DFT results

Q: What does optB88-vdW give for the (110) face of In2BrI (Amm2, orthorhombic) (9.8 Å slab)?
A: The electron affinity is 3.3 eV.

Task: estimate the PBEsol+D3(BJ)-ATM result for RuRh3 (Pm-3m).
Answer: computed band gap 0.0 eV

Task: estimate the r2SCAN+rVV10 result for a free-standing 2D crystal of TiOBr (Pmmn, orthorhombic) (2-layer).
Answer: density of states within about 0.2 eV of the Fermi level 0.514 states/eV per atom

Task: estimate the PBE+rVV10L result for the (10-10) surface of HgTe (P3221) (15.1 Å film).
Answer: computed smallest direct gap 0.822 eV
Experimentally, bulk HgTe (F-43m) has a band gap of 0.0 eV (300 K).

Q: What does GGA-PBE give for B substituting for Si (site 2 of 2) in GeSi3O8 (Cmmm, orthorhombic) (1 out of 6)?
A: The substitution energy is 4.4 eV.

Task: estimate the PBE+D3(BJ) result for MoPBr (P6_3mc, hexagonal).
Answer: lattice constant a 3.208 Å, lattice constant c 12.30 Å, density 6.265 g/cm³, mean distance to the nearest neighbour 2.488 Å and mean spacing of the layers 6.150 Å

Task: estimate the DFT-LDA result for TiMo (Cmmm).
Answer: volume 15 Å³ per atom

Q: What does GGA-PBEsol give for In substituting for Al (site 1 of 2) in Al3GaNi4 (P4/mmm, tetragonal) (16.7% In substitution)?
A: The lattice constant a is 5.797 Å, the lattice constant c is 2.900 Å, the mean distance from the doped site to its 8 nearest neighbours is 2.592 Å and the change in volume per atom is 3.588 %.

Task: estimate the DFT-LDA result for Ti4C3N (Pm-3m, cubic).
Answer: bulk modulus 301 GPa

Task: estimate the GGA-PBEsol result for O substituting for N (site 1 of 2) in Zr2HfN3 (C2/m, monoclinic) (5.56% O substitution).
Answer: density of states within about 0.4 eV of the Fermi level 0.327 states/eV per atom

Q: What does GGA-PBEsol give for the (100) face of AlGa4As5 (Imm2, orthorhombic) (4.0 Å slab)?
A: The electron affinity is 3.7 eV.

Q: What does PBEsol+D3 give for Ga2PAs (Cm, monoclinic)?
A: The computed widest gap near the Fermi level is 1.078 eV and the computed gap between filled and empty levels is 1.078 eV.
Experimentally, Ga2PAs (alloy, F-43m) has a band gap of 2.0 eV (300 K).

Q: What does rev-vdW-DF2 give for a free-standing 2D crystal of orthorhombic GeSe (4-layer)?
A: The computed smallest direct gap is 0.882 eV.
Experiment gives GeSe (Pnma) a smallest direct gap of 1.52 eV (nanostructure, 4 layers, diffuse reflectance).

Q: What does HSE06@PBE give for a free-standing 2D crystal of GaIn2Se3 (Cm, monoclinic) (2-layer)?
A: The electron affinity is 4.2 eV.

Q: What does PW91 give for the (111) face of awaruite (FeNi3) (6.0 Å slab)?
A: The net magnetic moment is 1.2 μB per atom.

Q: What does SevenNet-0 (machine-learned potential) give for TiSiO4 (Pmn21)?
A: The bulk modulus is 244 GPa.